DFT results

- TiFeCoIn in F-43m: PET-OMAD-S (machine-learned potential) mean atomic volume 13.3 A^3/atom
- calcium titanium oxide (CaTiO3) in R-3: DFT (r2SCAN) mean atomic volume 12.2 A^3/atom [expt.: CaTiO3 (Pnma): volume = 11.18 Å³/atom (298 K, diffraction)]
- Ti-Ag-Ga compound Ti3Ag2Ga in P4/mmm: PET-OMAD-S (machine-learned potential) mean atomic volume 15.8 A^3/atom
- mercury selenide (HgSe) in Cmc21: PET-OMat-S+D3(BJ) (machine-learned potential) mean atomic volume 29.6 A^3/atom [expt.: HgSe (F-43m): volume = 28.15 Å³/atom (diffraction)]
- tin lead silicide (Sn3PbSi2) in Imm2, +3.6% biaxial strain in the (100) plane: BEEF-vdW mean atomic volume 33.8 A^3/atom
- CaMnO8S2 in C2/m: SCAN+rVV10 mean atomic volume 12.5 A^3/atom
- Cd3S2Se in Pmn21: PET-OMAD-S (machine-learned potential) mean atomic volume 25.8 A^3/atom
- ordered Ga0.75Al0.25As0.25Sb0.75 in P3m1, -3% uniaxial strain along [11-20]: DFT (LDA) mean atomic volume 26.1 A^3/atom
- lanthanum iridium hydride (LaIrH6) in R-3m, +2.4% biaxial strain in the (11-20) plane: DFT (r2SCAN) mean atomic volume 9.7 A^3/atom
- ordered In1.5Al0.5PN in Pmm2: PET-MAD-S 1.6 (machine-learned potential) mean atomic volume 18.6 A^3/atom
- ZrAu2Ga in I4/mmm: DFT-PBEsol mean atomic volume 17.8 A^3/atom
- α-B, -0.75% uniaxial strain along [11-20]: DFT (r2SCAN) mean atomic volume 7.2 A^3/atom [expt.: unstrained B (R-3m): volume = 7.32 Å³/atom (diffraction)]